DFT results

We ran MACE-MPA-0 (machine-learned potential) on Cd2 F6 Hg1 [P-3m1] and found that its volume is 14 Å³/atom.

We ran PET-OMat-S (machine-learned potential) on anatase (titanium dioxide) ((001)-plane biaxial strain: -1%) and found that its volume is 12 Å³/atom. As measured, unstrained TiO2 (I41/amd) has a volume of 11.35 Å³/atom (298 K, diffraction).

We ran PBEsol on C4 Ge1 Sn5 [R3m] (at 10 gigapascals) and found that its volume is 17 Å³/atom.

We ran PBE on As1 B3 In3 N5 [P3m1] and found that its volume is 12 Å³/atom.

We ran r2SCAN on Ca1 F1 N1 Sr1 [R3m] and found that its volume is 17 Å³/atom.

We ran LAK on Lu1 N2 Y1 [P4/mmm] and found that its volume is 14 Å³/atom.

When Co7 Mo3 Nb2 Ti1 [R3m] is calculated with MACE-MPA-0 (machine-learned potential), the volume is 13 Å³/atom.

When L12 HfAl3 [Pm-3m] is calculated with PET-OMat-S (machine-learned potential), the volume is 17 Å³/atom.